Tl2MoO4 (P-3m1): calculated and measured properties

### Volume
| source | value | notes |
|---|---|---|
| experiment | 19.68 Å³/atom | 350 K, diffraction |
| PBE | 21.32 Å³/atom | calculated |